According to HSE06@PBE, an ultrathin sheet of GeBi$_2$Te$_4$ (uniaxially strained in-plane by +1%, normal to a shortest lattice vector, remaining dimensions unchanged) has a calculated smallest direct gap of 0.952 eV.
At the PBE0@PBE level, Zn$_8$S$_7$Se in P3m1 (+3% [0001] uniaxial strain) shows a calculated smallest direct gap of 3.387 eV.
At the PBE0@PBE level, Sn$_3$SiO$_8$ in Cmmm (+3% equibiaxial strain in (100), other strain components zero) shows a calculated smallest direct gap of 2.886 eV.
At the HSE06@PBE level, W$_2$S$_3$Se in Cm shows a calculated smallest direct gap of 1.993 eV.
When GeO2 (rutile, P42/mnm) is measured, the band gap is 4.68 eV. According to PBE0, GeO$_2$ in C2/c has a calculated smallest direct gap of 6.355 eV.
According to HSE06@PBE, Sr$_2$ZrSnO$_6$ in C2/m (+1.5% (001) biaxial strain) has a calculated smallest direct gap of 5.378 eV.
In the lab, unstrained ZnO (P63mc) shows a band gap of 3.37 eV (powder, 10 K, photoluminescence). According to GLLB-SC, B1 ZnO (+0.8% (001) biaxial strain) has a calculated smallest direct gap of 3.334 eV.
According to HSE06, TlKPb2I6 in P4/mmm (on the lattice of CsKPb2I6) has a calculated smallest direct gap of 1.972 eV.
At the r2SCAN level, AgCuSe in Cmcm shows a calculated smallest direct gap of 0.188 eV.
At the HSEsol level, CdSc$_2$Te$_4$ in I-4 shows a calculated smallest direct gap of 2.561 eV.
According to PBE0@PBE, PbGe$_5$C$_6$ in P3m1 has a calculated smallest direct gap of 2.669 eV.
At the GW (G₀W₀@PBE) level, Al$_2$CS in P3m1 shows a calculated smallest direct gap of 3.194 eV.
According to GLLB-SC, ZnN$_4$H$_8$Br$_2$ in C2/m (+2% (001) biaxial strain) has a calculated smallest direct gap of 7.343 eV.
According to RPBE, anosovite-type Ta$_3$N$_5$ (-1% (001) biaxial strain) has a calculated smallest direct gap of 1.492 eV.
At the HSE06 level, WTeCrMoO$_{12}$ in P4 (remark: doubtful: the step to a band edge, which was taken from another method's bands, may not hold here) shows a calculated smallest direct gap of 1.319 eV.
At the HSE06@PBE level, GaBNAs in P-6m2 shows a calculated smallest direct gap of 1.076 eV.